DFT results

At the HSE06 level, Sb2TeSe2 (P21/m, #11) shows a calculated electronic band gap of 0.59 eV. At the HSE06 level, ilmenite-type NiMnO3 shows a calculated electronic band gap of 3.28 eV. As measured, NiMnO3 (rhombohedral, R-3) has a band gap of 2.2 eV (nanostructure, UV-visible absorption). According to r2SCAN, Na3Fe2N4 (P-1, #2) has a calculated electronic band gap of 0.41 eV. According to r2SCAN+U, KCuNiF6 (R-3m, #166) has a calculated electronic band gap of 0.78 eV. At the r2SCAN level, Li2CaMgN2 (P21/m, #11) shows a calculated electronic band gap of 2.25 eV. At the r2SCAN0 level, KLiSO4 (P63) shows a calculated electronic band gap of 8.40 eV. According to DD-r2SCANH, berlinite aluminium orthophosphate has a calculated electronic band gap of 10.52 eV. Experimentally, AlPO4 (phase not stated) has an optical gap of 8.1 eV. At the r2SCAN level, CaCdGe (P-62m, #189) shows a calculated electronic band gap of 0.00 eV. At the HSE06 with spin-orbit coupling level, Li2BaPbF6 (Fm-3m) shows a calculated electronic band gap of 5.80 eV. According to HSE06, KAuO (Imma, #74) has a calculated electronic band gap of 2.85 eV. At the G0W0 with spin-orbit coupling level, CsIO4 (I41/amd) shows a calculated electronic band gap of 6.72 eV. According to r2SCAN, Th3Zr2Pt5Sn5 (R3m, #160) has a calculated electronic band gap of 0.88 eV. At the HSE06 level, K2Pt (P63/mmc, #194) shows a calculated electronic band gap of 1.79 eV. According to r2SCAN, LiBa4CuO4(CO3)2 (I-42m, #121) has a calculated electronic band gap of 1.43 eV. At the GW (G₀W₀@r2SCAN) level, low kalsilite (KAlSiO4) shows a calculated electronic band gap of 8.04 eV. At the HSE06 level, Cs3Ag3P2 (R-3m, #166) shows a calculated electronic band gap of 2.09 eV.